lanthanum scandium sulfide (LaSc3S4) [Pm-3m, #221] by r²SCAN → atomic volume 20.2 A^3/atom
La3AlC [Pm-3m] by OFR2 → atomic volume 27.5 A^3/atom
Rb2LiIrBr6 [P-3m1], -1.2% biaxial strain in the (11-20) plane by rev-vdW-DF2 → atomic volume 29.2 A^3/atom
lanthanum gallium aluminum germanide (La2GaAl2Ge) [P-6m2, #187] by rev-vdW-DF2 → atomic volume 24.1 A^3/atom
Ti3WAu2 [P4/mmm] by PBEsol → atomic volume 16.3 A^3/atom
cubic perovskite BaMoO3 by r2SCAN-L → atomic volume 13.3 A^3/atom
intermetallic Zr2PdAl3 [R-3m, #166], +1.5% [1-100] uniaxial strain by PBEsol → atomic volume 17.2 A^3/atom
Ir8PdPt [P4/m] by MS-PBEl → atomic volume 14.1 A^3/atom
intermetallic ZnIn2 [Cmmm, #65] by vdW-DF3-opt1 → atomic volume 22.4 A^3/atom
Al7As2P2Sb3 [R3m, #160] by PBE0 → atomic volume 24.8 A^3/atom
IrNi [Pmmn] by BEEF-vdW → atomic volume 13.0 A^3/atom
intermetallic Mg3TaPd4 [P4/mmm, #123] by PBEsol → atomic volume 15.5 A^3/atom
KAg2PSe4 [I-42m] by r²SCAN → atomic volume 26.1 A^3/atom
lutetium cobalt boride (LuCo3B2) [P6/mmm, #191] by SevenNet-0 (machine-learned potential) → atomic volume 10.7 A^3/atom [experiment: volume = 10.77 Å³/atom (diffraction)]
intermetallic SrAu2Al2 [I4/mmm, #139] by TPSS → atomic volume 21.6 A^3/atom
Hf2S2Se4Sn [P3m1, #156], (0001)-plane biaxial strain: +3% by optB88-vdW → atomic volume 25.8 A^3/atom